According to r2SCAN, Ir$_2$CaSiP in #107 (on the lattice of CaCo2SiP) has a nearest-neighbor distance averaged over all atoms of 2.409 Å and a mean bond length between the Ir site and its 4 nearest neighbours of 2.311 Å. At the r2SCAN level, WNb$_5$ intermetallic in #12 (on the lattice of WMo5) (remark: without LO-TO splitting) shows a highest phonon wavenumber at q = 0 (without LO–TO splitting) of 273 cm^-1. According to PET-MAD-S 1.6+D3(BJ) (machine-learned potential), barium lead tin oxide (Ba$_2$PbSnO$_6$) in #12 has a mean atomic volume of 14.9 Å^3/atom. Measurements on ScGa2 (Imma) find a volume of 18.06 Å³/atom (diffraction). At the HSE06 level, ScGa$_2$ intermetallic in #63 shows a mean atomic volume of 18.5 Å^3/atom. According to optPBE-vdW, Cs$_2$H$_6$GeO$_6$ in #148 (remark: doubtful) has a m$_h$* (harmonic average over directions) of 6.289 m_0. At the rVV10 level, La$_2$MgSiO$_6$ in #12 (remark: doubtful: it includes the strain energy of another functional's geometry) shows a ΔE$_f$ of -3.36 eV per atom. According to HSE06, scandium tantalum carbide (ScTaC$_2$) in #160 has a density of states within about 0.2 eV of the Fermi energy of 0.114 states/eV per atom. At the PBEsol level, calcium tungsten nitride (Ca$_3$W$_2$N$_6$) in #139 shows a min. optical phonon freq. at Γ (imag. as negative) of 70.00 cm^-1. According to SevenNet-0 (machine-learned potential), GaIn$_2$AlO$_4$F$_4$ in #8 has a ΔE$_f$ of -2.23 eV per atom. According to PBEsol, ordered In$_{0.2}$Al$_{0.8}$Sb in #44 (+3% biaxial strain in the (001) plane, other dimensions held) (remark: doubtful) has an ε$_s$ of 15.7. At the PBEsol+D3(BJ) level, ordered Ge$_{0.5}$Si$_{0.5}$S$_2$ in #82 (remark: doubtful: it relaxed to a cell whose proportions differ from the given one's by over 8%) shows a mean atomic volume of 20.8 Å^3/atom. At the HSE06+D3(BJ) level, Hf$_2$PS$_2$ in #166 (remark: without LO-TO splitting) shows a highest phonon wavenumber at q = 0 (without LO–TO splitting) of 413 cm^-1. According to r2SCAN+SOC, Zr3TaC4 in Cmmm has a mean atomic volume of 12.5 Å^3/atom. According to vdW-DF3-opt1, YCu$_4$Ag intermetallic in #216 has a mean atomic volume of 14.5 Å^3/atom. According to SevenNet-0 (machine-learned potential), Ag$_2$SiS$_3$ in #14 has a ΔE$_f$ of -0.38 eV per atom. According to r2SCAN, Nb6Pt3CuNi2 in C2/m (at 5 GPa) has a longest Ni–neighbour distance in the first coordination sphere of 2.787 Å and a change in cell volume of -2.154 %.